PBEsol gives RuPtNi₂Ge₄ (space group Pm) an electronic density of states near the Fermi level (within about 0.2 eV) of 0.350 states/eV per atom.

r²SCAN predicts that ordered PdNi₃Ge₃.₅Si₀.₅ (space group Pm) (-1% biaxial strain in the (001) plane) has a longest Ni bond length in the first coordination shell of 2.869 Å and an ε_zz (z normal to the (001) plane) of 1.119 %.

PBE predicts that Ga₂S₂Se (space group P3̄m1) has an electronic density of states near the Fermi level (within about 0.2 eV) of 0.455 states/eV per atom.

MACE-MPA-0 (machine-learned potential) predicts that ordered Hg₀.₅Zn₀.₅S₀.₅Te₀.₅ (space group P3m1) has an E_f of -0.30 eV per atom.

optB88-vdW predicts that CdI2-type MgI₂ has a min. optical phonon freq. at Γ (imag. as negative) of 66.59 cm^-1.

LDA predicts that a 2D sheet of InS (+3.2% uniaxial strain in its plane, at right angles to a shortest lattice vector) has an energy relative to the unstrained structure of 5.775 meV per atom and a uniaxial membrane stress (negative in compression) of 1.841 N/m.

r²SCAN gives PbZrO₃ (space group P4mm) an average volume per atom of 14.6 Å³ per atom. When PbZrO3 (Pbam) is measured, the volume is 14.27 Å³/atom (100 K, diffraction).

LDA predicts that MnFe₂ (space group P3̄m1) (-3% biaxial strain in the (0001) plane) has an average volume per atom of 9.4 Å³ per atom.

PBE predicts that V2RhCo3 (space group P63/mmc) has an average volume per atom of 12.3 Å³ per atom.

rev-vdW-DF2 gives h-BN (space group P6₃/mmc) (at 4.5 GPa) a calculated minimum vertical band gap of 3.122 eV. Experimentally, BN (hexagonal (layered), P63/mmc) has a smallest direct gap of 6.42 eV (film, 300 K, photocurrent excitation spectroscopy).

PBE+U predicts that PbCoTaO₅ (space group C2/c) has an average volume per atom of 14.3 Å³ per atom.

PBE predicts that CuAlTi₂O₆ (space group R3) (-2% uniaxial strain along [1-100]) has a min. optical phonon freq. at Γ (imag. as negative) of 73.85 cm^-1.

MACE-MPA-0 (machine-learned potential) predicts that Al₂Ga₂NP₃ (space group R3m) (at 6 GPa) has an average volume per atom of 17.5 Å³ per atom.

PBEsol gives B1 GaP an average volume per atom of 16.8 Å³ per atom. Measurements on GaP (F-43m) find a volume of 20.24 Å³/atom (diffraction).

MACE-MPA-0 (machine-learned potential) gives Ag₃In₄ (space group I4/mmm) (remark: without LO-TO splitting) a highest optical phonon frequency at Γ of 129 cm^-1.

r²SCAN predicts that MnPt₃ (space group Pm3̄m) (on the lattice of MnCo3) (remark: doubtful) has an average electron speed at the Fermi level of 5.584 10⁵ m/s.

AM05+U gives CaZnC2O6 (space group R-3) a conduction-band effective mass of 1.00 m_e.

PBE+D3(BJ)-ATM predicts that hcp Al (space group P6₃/mmc) (started as hcp) has a speed of sound (shear waves, polycrystal) of 2.995 km/s and an elastic Debye temperature θ_D of 398.7 K. In experiments on Al (3-layer polytype, Fm-3m), the Debye temperature is 394 K (calorimetric, Debye curve fitted where Cm = half of 3R). In experiments on Al (phase not stated), the transverse speed of sound is 3040 m/s (polycrystal, 293 K, isotropic, unbounded solid).

PBEsol predicts that Pb₃Si₅ (space group Pmm2) (+2% biaxial strain in the (001) plane) (remark: doubtful) has an energy relative to the unstrained structure of 3.784 meV per atom.

MACE-MPA-0+D3(BJ) (machine-learned potential) gives TiF₂Br₂ (space group Cmmm) (-0.8% biaxial strain in the (010) plane) (remark: without LO-TO splitting) a highest optical phonon frequency at Γ of 386 cm^-1.

PBE predicts that Ba₂TiSnO₆ (space group P4/mmm) (-2.4% biaxial strain in the (100) plane) has a mean biaxial stress (tension positive) of -7.954 GPa.

PBEsol predicts that AgTlTe₂ (space group I4̄m2) has an average volume per atom of 28.1 Å³ per atom. As measured, it has a volume of 29.23 Å³/atom (diffraction).

r²SCAN gives SrFe2ZrO6 (space group P4/mmm) a calculated band gap of 0.00 eV.

LDA predicts that LaB₆ (space group Pm3̄m) has an E_f of -0.57 eV per atom. Experimentally, it has a formation enthalpy of -400.4 kJ/mol (298 K, solution calorimetry in Pt).

MACE-MPA-0 (machine-learned potential) gives Zn2Ga3AlO8 (space group R-3m) (+1.5% biaxial strain in the (0001) plane) an energy relative to the unstrained structure of 5.033 meV per atom and a mean biaxial stress (tension positive) of 4.983 GPa.

SCAN gives Nb (space group Im-3m) an average volume per atom of 18.1 Å³ per atom. Experimentally, Nb (Im-3m) has a volume of 18.07 Å³/atom (diffraction).

PBEsol gives NaHZnSiO₄ (space group P2₁2₁2₁) (+2.25% biaxial strain in the (100) plane, other dimensions held) an energy relative to the unstrained structure of 5.426 meV per atom and a mean biaxial stress (tension positive) of 3.653 GPa.

rVV10 gives WMo3O12 (space group Pm) (-2.4% biaxial strain in the (001) plane) a calculated minimum vertical band gap of 1.972 eV.

PBE+rVV10L predicts that Pb₂YNbO₆ (space group Fm3̄m) has a calculated minimum vertical band gap of 2.264 eV.

MACE-MPA-0 (machine-learned potential) predicts that ordered MgS₀.₂₅Se₀.₂₅Te₀.₅ (space group P3m1) has an elastic stiffness coefficient c44 of 12.91 GPa, a ν_H of 0.350, a v_L (polycrystal) of 4.479 km/s, a speed of sound (shear waves, polycrystal) of 2.154 km/s and an elastic Debye temperature θ_D of 232.9 K.

MACE-MPA-0 (machine-learned potential) gives Mn₅HgTe₆ (space group P3m1) a min. optical phonon freq. at Γ (imag. as negative) of 18.31 cm^-1.

LDA predicts that ZrFe₆Ge₆ (space group P6/mmm) (spins alternating (0001) planes) has a net spin moment of 0.00 Bohr magnetons per atom.